How well do first-principles methods describe Sm2Ru3Ge5 (P4/mnc)?

Volume: measured: 17.42 Å³/atom (298 K, diffraction) | calculated: r2SCAN 17.64 Å³/atom